Computed values

When ordered Sn0.5Ge0.5Te (010) (Cm, No. 8) (6.4 Å slab) is calculated with LDA, the electron affinity (EA) is 4.2 eV.

We ran PBEsol+D3(BJ) on zinc-blende GaP (110) (F-43m, No. 216) (9.6 Å slab) and found that its electron affinity (EA) is 4.5 eV. In the lab, the (110) surface of GaP (F-43m) shows an electron affinity of 3.74 eV ((110) face, photoemission ionisation energy less the band gap).

We ran PBEsol+SOC on a (111) film of Rb2S (about 9 Å thick) and found that its electron affinity (EA) is 1.2 eV.

When β-Ge3N4 (0001) (6.2 Å slab) is calculated with GGA-PBE, the electron affinity (EA) is 5.2 eV.

We ran PBE+D3(BJ) on ordered AlP0.5Sb0.5 (11-20) (P3m1, No. 156) (8.2 Å slab) and found that its electron affinity (EA) is 3.8 eV.

We ran HSE06 on zircon-type VLuO4 (110) (5.0 Å slab) and found that its electron affinity (EA) is 4.0 eV.

When Hg2PBr (11-20) (R3m, No. 160) (8.6 Å slab) is calculated with GGA-PBE, the electron affinity (EA) is 4.1 eV.

We ran GGA-PBEsol on a sheet of PbCl2 and found that its electron affinity (EA) is 4.3 eV.

We ran PBE+D3(BJ) on a two-dimensional (2D) nanosheet of ordered Sb2Se1.5Te1.5 (Pm, No. 6) (2 layers thick) (remark: doubtful) and found that its electron affinity (EA) is 4.8 eV.

We ran rSCAN on a two-dimensional (2D) nanosheet of Sc3Sb2AsSe3Te6 (remark: doubtful) and found that its electron affinity (EA) is 5.2 eV.

We ran GGA-PBEsol on ordered Sn0.25Si0.25Ge0.5 (11-20) (P3m1, No. 156) (hydrogen-terminated film, 4.1 Å thick) and found that its electron affinity (EA) is 2.9 eV.

We ran AM05 on NbTaO5 (010) (Cm, No. 8) (5.8 Å slab) and found that its electron affinity (EA) is 3.6 eV.

We ran PW91 on the (110) surface of stishovite (SiO2) (P42/mnm) (12.0 Å film) and found that its electron affinity (EA) is 4.1 eV. When SiO2 (amorphous) is measured, the electron affinity is 0.9 eV (298 K).

We ran WC on the (10-11) face of lonsdaleite (C) (hydrogen-terminated film, 8.7 Å thick) and found that its electron affinity (EA) is 0.8 eV.

We ran TPSS on a two-dimensional (2D) nanosheet of BiSbSe2Te (R-3m, No. 166) (3 layers thick) and found that its electron affinity (EA) is 4.8 eV.

We ran vdW-DF-cx on GaInAsSb (11-20) (P3m1, No. 156) (8.6 Å slab) and found that its electron affinity (EA) is 3.7 eV.

We ran LDA on GaInPSb (11-20) (R3m, No. 160) (8.6 Å slab) and found that its electron affinity (EA) is 4.1 eV.

When wurtzite ZnTe (10-10) (P63mc, No. 186) (11.3 Å slab) is calculated with PBE+D3, the electron affinity (EA) is 3.4 eV. In experiments on ZnTe (F-43m), the electron affinity is 3.5 eV (approximate value).

When the (100) surface of In2GaN3 (I-4m2) (5.2 Å film) is calculated with SCAN, the electron affinity (EA) is 4.8 eV.

We ran r2SCAN+D3(BJ) on a two-dimensional (2D) nanosheet of Al2MgH8 (P-3m1, No. 164) (2 layers thick) and found that its electron affinity (EA) is 2.8 eV.

We ran LDA on LiP5 (100) (Pna21, No. 33) (15.7 Å slab) and found that its electron affinity (EA) is 4.0 eV.

When the (11-20) surface of ZnSiN2 (R3m) (9.2 Å film) is calculated with GGA-PBEsol, the electron affinity (EA) is 4.3 eV.

When a two-dimensional (2D) nanosheet of Ga3In3Se2STe3 is calculated with GGA-PBEsol (remark: doubtful), the electron affinity (EA) is 4.5 eV.

We ran r2SCAN+D3(BJ) on a two-dimensional (2D) nanosheet of CdCl2 (R-3m, No. 166) (1 monolayer) and found that its electron affinity (EA) is 3.7 eV.

When a sheet of SnGePCl (Pmn21) (2 layers) is calculated with rev-vdW-DF2, the electron affinity (EA) is 4.7 eV.

When a (010) thin film of ZrO2 (around 8 Å in thickness) is calculated with GGA-PBE, the electron affinity (EA) is 1.7 eV.

When a two-dimensional (2D) nanosheet of Bi2PbTe4 is calculated with HSE06, the electron affinity (EA) is 4.3 eV.

When YKS2 (11-20) (R-3m, No. 166) (8.1 Å slab) is calculated with r²SCAN, the electron affinity (EA) is 2.0 eV.

We ran HSE06@PBE on a two-dimensional (2D) nanosheet of alpha-GeSe (Pnma, No. 62) (4 layers thick) and found that its electron affinity (EA) is 3.5 eV. When GeSe (Pnma) is measured, the electron affinity is 4.27 eV (ionisation energy less the band gap).

We ran AM05 on chalcopyrite MgSiN2 (110) (I-42d, No. 122) (6.5 Å slab) (remark: doubtful) and found that its electron affinity (EA) is 3.4 eV.

When a two-dimensional (2D) nanosheet of Bi2SeTe2 (R3m, No. 160) (2 layers thick) is calculated with rev-vdW-DF2 (remark: doubtful), the electron affinity (EA) is 5.4 eV.

When a two-dimensional (2D) nanosheet of As2Sb2Br5ClI6 is calculated with MS2 (remark: doubtful), the electron affinity (EA) is 3.9 eV.